Within DFT-r2SCAN, AlLaCl6 in Fm-3m is found to have an average volume per atom of 33.1 Å³/atom.
ordered Ge0.125Si0.875 in P-43m (uniaxially strained by +1.2% along [111]) was studied in DFT-r2SCAN, where its average volume per atom equals 20.6 Å³/atom.
ordered CdS0.5Se0.5 in R3m (+1.5% (0001) biaxial strain) was studied in Stillinger-Weber (force field), where its average volume per atom equals 26.8 Å³/atom.
Within vdW-DF-cx, MgSc3C in Pm-3m is found to have an average volume per atom of 19.3 Å³/atom.
V3C2N in Immm (+0.5% biaxial strain in the (001) plane) was studied in DFT-HSE06, where its average volume per atom equals 8.7 Å³/atom.
MgS in P42/mnm was studied in DFT-PBEsol, where its average volume per atom equals 23.5 Å³/atom. In the lab, MgS (Fm-3m) shows a volume of 17.61 Å³/atom (diffraction).
Within GFN1-xTB (tight binding), Pt8Ti in I4/mmm is found to have an average volume per atom of 16.8 Å³/atom. In experiments on it, the volume is 14.96 Å³/atom (diffraction).
Within r2SCAN+SOC, V2CSi in Pmn2_1 is found to have an average volume per atom of 11.5 Å³/atom.